{"formula": "3C-elemental silver", "case": "(001)-oriented surface, 10.1-Å-thick slab", "xc": "PBEsol", "DOS near E_F (about ±0.2 eV) [states/eV per atom]": 0.261}
{"formula": "monoclinic MgAs2O6", "sg": "C2/m", "xc": "PBEsol", "speed of sound (shear waves, polycrystal) [km/s]": 3.022, "elastic Debye temperature θ_D [K]": 429.6}
{"formula": "tetragonal manganese distannide", "sg": "I4/mcm", "case": "(101)-oriented surface, 8.2-Å-thick slab", "xc": "PBE", "E_vac − E_F [eV]": 4.3}
{"formula": "monoclinic SnSSe", "sg": "C2/m", "case": "2D sheet, number of layers: 2", "xc": "LDA", "calculated lowest direct band-gap energy E_dir [eV]": 0.703}
{"formula": "SnGeSi2O8", "sg": "Immm", "xc": "PBEsol", "average distance between Sn and its 6 nearest neighbours [Å]": 2.010}
{"formula": "vanadium(IV) oxide", "case": "thin (100)-oriented layer, ~9 Å thick", "xc": "PBE", "E_vac − E_F [eV]": 5.8}
{"formula": "Sr2ScVO6", "sg": "I4/m", "xc": "CHGNet 0.3.0 (machine-learned potential)", "polycrystalline shear modulus in the Voigt-Reuss-Hill approximation [GPa]": 68.26, "modulus of elasticity (Hill average) [GPa]": 176.6, "C11 [GPa]": 225.9, "C12 [GPa]": 94.61, "C13 [GPa]": 100.4, "C33 [GPa]": 243.2}
{"formula": "zinc-blende AlP", "sg": "F-43m", "measured": "a = 5.462 Å (single crystal, grown from gallium solution, X-ray diffraction), density 2.36 g/cm³ (sphalerite, X-ray density)", "xc": "PBEsol", "cell parameter a [Å]": 5.467, "D_calc [g/cm^3]": 2.355, "mean nearest-neighbour distance [Å]": 2.367, "average distance between P and its 4 nearest neighbours [Å]": 2.367}
{"formula": "α-cristobalite GeO2", "sg": "P41212", "case": "(001) surface, 10.8 Å film", "measured": "bulk GeO2 (rutile, P42/mnm): band gap 4.68 eV (10 K, optical absorption)", "xc": "r2SCAN", "calculated energy gap [eV]": 2.7}
{"formula": "orthorhombic Nb3CN2", "sg": "Immm", "xc": "PET-MAD-S 1.6 (machine-learned potential)", "volume per atom [Å³ per atom]": 11}
{"formula": "NbWTe2S2", "case": "2D sheet", "xc": "LDA", "ΔH_f [eV per atom]": -0.7}
{"formula": "tetragonal ZnInGaTe4", "sg": "I-4", "xc": "PBE", "calculated energy gap [eV]": 1.0}
{"formula": "orthorhombic FeNiB2", "sg": "Pmc2_1", "case": "(010)-oriented surface, 7.8-Å-thick slab", "xc": "r2SCAN", "remark": "doubtful", "E_vac − E_F [eV]": 5.2}
{"formula": "rhombohedral Au3Y3Se4S2", "sg": "R3", "xc": "WC", "ΔH_f [eV per atom]": -1.1}
{"formula": "tetragonal ordered Sn0.5Ge0.5O2", "sg": "I-4m2", "case": "(100)-oriented surface, 3.9-Å-thick slab", "xc": "PBEsol", "E_surf [J m-2]": 0.7}
{"formula": "AsSbSTe2", "case": "V_S⁰ in a sheet, +1.5% in-plane biaxial strain, 35-atom supercell", "xc": "PBEsol", "remark": "doubtful", "CBM depth below vacuum [eV]": 5.0}
{"formula": "wurtzite cadmium(II) selenide", "sg": "P6_3mc", "case": "(10-10)-oriented surface, 18.7-Å-thick slab", "xc": "optB88-vdW", "remark": "doubtful: it includes the strain energy of another functional's geometry", "E_surf [J m-2]": 0.4}
{"formula": "orthorhombic WSiGe", "sg": "Pmmn", "case": "(010)-oriented surface, 8.1-Å-thick slab", "xc": "PBE", "E_surf [J m-2]": 1.8}
{"formula": "tetragonal Hf4CN3", "sg": "I4/mmm", "case": "C_i⁰, 32 atoms/cell", "xc": "r2SCAN", "DOS near E_F (about ±0.4 eV) [states/eV per atom]": 0.213}
{"formula": "cubic ordered Cd0.25Hg0.75Te", "sg": "Pm-3m", "xc": "LDA", "volume per atom [Å³ per atom]": 26}
{"formula": "monoclinic Si6C5Ge", "sg": "Cm", "case": "Cu_i⁰, 24 atoms/cell", "xc": "vdW-DF-cx", "DOS near E_F (about ±0.4 eV) [states/eV per atom]": 0.122}
{"formula": "Sc5Ta5Ge6", "sg": "Pm", "case": "neutral Ta vacancy (site 1 of 4), 32-atom cell, from the pure elements", "xc": "PBE", "formation enthalpy [eV]": 1.7}
{"formula": "copper", "case": "thin (0001)-oriented layer, ~14 Å thick, outermost Cu replaced by Co", "xc": "PBE", "DOS near E_F (about ±0.2 eV) [states/eV per atom]": 0.730, "DOS spin polarization near E_F [%]": -55.77, "largest atomic spin magnetic moment [μ_B]": 1.770}
{"formula": "orthorhombic ordered Sn0.25Si0.75", "sg": "Fmm2", "xc": "PET-OMAD-S (machine-learned potential)", "volume per atom [Å³ per atom]": 24}
{"formula": "TiMo", "sg": "P21/m", "case": "(001) surface, 5.1 Å film", "xc": "PBE", "DOS near E_F (about ±0.2 eV) [states/eV per atom]": 1.846}
{"formula": "rhombohedral ScHgGaO4", "sg": "R3m", "case": "(11-20)-oriented surface, 6.7-Å-thick slab", "xc": "PBEsol", "mean nearest-neighbour distance [Å]": 1.964, "extent of the slab's atomic coordinates along the surface normal [Å]": 6.543, "minimum interatomic distance [Å]": 1.832}
{"formula": "wurtzite cadmium(II) telluride", "measured": "CdTe (P63mc): band gap 1.47 eV (film, UV-Vis absorption)", "xc": "HSE06@PBE", "calculated energy gap [eV]": 1.3}
{"formula": "monoclinic ordered Hf0.75Zr0.25O2", "sg": "P2/m", "case": "V_Hf⁰ (site 2 of 2), 24-atom host supercell, chemical potentials taken from the elemental phases", "xc": "TPSS", "remark": "doubtful: it includes the strain energy of another functional's geometry", "formation enthalpy [eV]": 17.3}
{"formula": "tetragonal SnCuPF", "sg": "P4/mmm", "xc": "r2SCAN", "DOS near E_F (about ±0.4 eV) [states/eV per atom]": 0.161}
{"formula": "orthorhombic VCrO2Cl2", "sg": "Pmm2", "case": "2D sheet, 1-layer slab", "xc": "rev-vdW-DF2", "remark": "doubtful", "E_vac − E_F [eV]": 5.6}
{"formula": "AlInSc2O6", "sg": "R3", "xc": "WC", "remark": "doubtful: it includes the strain energy of another functional's geometry", "excess enthalpy over a mechanical mixture of R32 InScO3 and R32 AlScO3 [meV/atom]": -8.425}
{"formula": "hexagonal ZrTi2", "sg": "P6/mmm", "xc": "PBE", "DOS near E_F (about ±0.2 eV) [states/eV per atom]": 1.075, "mean carrier speed at the Fermi energy [10⁵ m/s]": 2.529}